cubic RhCoCr₆ (space group Pm-3, no. 200), superlattice with 1/1 periodicity / MACE-MPA-0 (machine-learned potential) / shear modulus (Hill average) 82.84 GPa / Young's modulus (Hill average) 213.5 GPa / highest zone-centre vibration of the computed cell 211.4 cm⁻¹ / Poisson's ratio (Hill average) 0.288 / longitudinal speed of sound in a polycrystal 5.831 km/s / transverse speed of sound in a polycrystal 3.180 km/s
wurtzite indium(III) phosphide / MACE-MPA-0+D3(BJ) (machine-learned potential) / shear modulus (Hill average) 27.95 GPa / Young's modulus (Hill average) 73.79 GPa / elastic constant C11 109.0 GPa / elastic constant C12 59.96 GPa / elastic constant C13 39.41 GPa / elastic constant C33 119.7 GPa [expt.: InP (F-43m): shear modulus 34.3 GPa (isotropic average of measured elastic constants), Young's modulus 86 GPa]
trigonal Ti₃Zr₃CN₂ (space group P-31m, no. 162), superlattice with 2/2 periodicity / MACE-MPA-0 (machine-learned potential) / shear modulus (Hill average) 57.79 GPa / Young's modulus (Hill average) 153.2 GPa / elastic constant C11 284.6 GPa / elastic constant C12 84.55 GPa / elastic constant C13 86.50 GPa / elastic constant C33 236.5 GPa
tetragonal YLaC₄ (space group P4/mmm, no. 123), superlattice with 1/1 periodicity / PET-OMat-S (machine-learned potential) / shear modulus (Hill average) 30.43 GPa / Young's modulus (Hill average) 82.82 GPa / Poisson's ratio (Hill average) 0.361
HfZrB4 (space group P6/mmm), 1 + 1 superlattice / PET-OMat-S (machine-learned potential) / shear modulus (Hill average) 231.3 GPa / Young's modulus (Hill average) 521.6 GPa / elastic constant C11 553.4 GPa / elastic constant C12 37.90 GPa / elastic constant C13 124.2 GPa / elastic constant C33 423.0 GPa [expt.: HfZrB4 (alloy, P6/mmm): Young's modulus 528.2 GPa (98% dense, micro-indentation)]
orthorhombic In₄Rh₂YLa (space group Amm2, no. 38), superlattice with 1/1 periodicity / PET-OMat-S (machine-learned potential) / shear modulus (Hill average) 26.50 GPa / Young's modulus (Hill average) 71.69 GPa / highest zone-centre vibration of the computed cell 173.3 cm⁻¹ / Poisson's ratio (Hill average) 0.353 / longitudinal speed of sound in a polycrystal 3.793 km/s / transverse speed of sound in a polycrystal 1.809 km/s
Mo2Pd3Au3 (space group Pmmm), 1 + 1 superlattice / PET-OMat-S (machine-learned potential) / shear modulus (Hill average) 54.04 GPa / Young's modulus (Hill average) 147.6 GPa / Poisson's ratio (Hill average) 0.366 / longitudinal speed of sound in a polycrystal 4.243 km/s / transverse speed of sound in a polycrystal 1.950 km/s / elastic Debye temperature 259.1 K
V₂CSn MAX phase / PET-MAD-S 1.6 (machine-learned potential) / shear modulus (Hill average) 81.20 GPa / Young's modulus (Hill average) 206.0 GPa / elastic constant C11 238.8 GPa / elastic constant C12 90.62 GPa / elastic constant C13 101.1 GPa / elastic constant C33 276.8 GPa